Simulation summary

When LiMnO2 (P-1) is calculated with GGA-PBEsol, the cell volume per atom is 9.0 Å^3/atom. As measured, LiMnO2 (Pmmn) has a volume of 9.23 Å³/atom (diffraction).
When 4H-BaMnO3 is calculated with GGA-PBEsol (remark: not the ground state), the cell volume per atom is 12.5 Å^3/atom. In experiments on BaMnO3 (R-3m), the volume is 12.93 Å³/atom (diffraction).
We ran GFN1-xTB (tight binding) on rhombohedral Bi2Se3 (R-3m) ((0001)-plane biaxial strain: +1%) and found that its cell volume per atom is 25.9 Å^3/atom. Experimentally, unstrained Bi2Se3 (R-3m) has a volume of 28.38 Å³/atom (diffraction).
When Pb2GeSi (C2/m) (at the lattice parameters of Sn2GeSi) is calculated with GGA-PBE, the average nearest-neighbor distance ⟨dNN⟩ is 2.524 Å and the mean distance between the lead site and the 4 closest atoms is 2.836 Å.
When AgBr (Fm-3m) (at the lattice parameters of AgCl) is calculated with GGA-PBEsol, the average nearest-neighbor distance ⟨dNN⟩ is 2.722 Å and the mean distance between the bromine site and the 6 closest atoms is 2.722 Å.
When Pb2STe (P4/nmm) (4.5 GPa) is calculated with GGA-PBEsol, the cell volume per atom is 27.3 Å^3/atom.
We ran GGA-PBE on Ba2OSe (P3m1) and found that its electron effective mass m* is 0.37 mₑ.
When Al5PAs4 (R3m) is calculated with GFN1-xTB (tight binding), the stiffness matrix element C44 is 25.33 GPa, the Hill-averaged Poisson ratio is 0.310, the estimated Vickers hardness (empirical correlation) is 4.454 GPa, the longitudinal wave velocity of the polycrystalline aggregate is 5.473 km/s, the isotropic aggregate VS is 2.869 km/s and the elastic-constant Debye temperature TD is 343.2 K.
When WMoN2 (Cm) is calculated with DFT-LDA, the D(E) averaged from about 0.4 eV below to about 0.4 eV above EF is 0.388 states/eV per atom.
We ran GGA-PBEsol on L12 TiZn3 (at the lattice parameters of TiPd3) and found that its stiffness matrix element C44 is 83.25 GPa, its Hill-averaged Poisson ratio is 0.313, its longitudinal wave velocity of the polycrystalline aggregate is 4.979 km/s, its isotropic aggregate VS is 2.597 km/s and its elastic-constant Debye temperature TD is 355.2 K.
We ran GGA-PBEsol on HfZrO4 (Cmmm) and found that its calculated band gap Eg is 3.65 eV.
When Sn3Ge5 (P3m1) (under uniaxial strain of +2.25% in the [11-20] direction, other dimensions fixed) is calculated with GFN1-xTB (tight binding), the E_strained − E_unstrained is 3.077 meV per atom and the longitudinal stress in uniaxial tension (+) or compression (−) is 1.588 GPa.
When CdSn2ZnO4 (P4mm) is calculated with PBE+D3(BJ), the electron effective mass m* is 0.46 mₑ.
When Nb2O5 (Pmmn) is calculated with GGA-PBEsol (remark: doubtful), the ΔEf is -2.76 eV per atom. Experimentally, Nb2O5 (high-temperature form, P2/m) has a formation enthalpy of -454 kcal/mol (298 K).
We ran GGA-PBEsol on In3AlN4 (Pc) (+2% biaxial (001) strain at constant perpendicular cell length) and found that its E_strained − E_unstrained is 11.08 meV per atom and its average in-plane normal stress (+ tensile, − compressive) is 6.455 GPa.
When La2MnTiO6 (P4/mmm) is calculated with GGA-PBEsol (remark: doubtful), the total magnetic moment per atom is 0.27 μ_B/atom.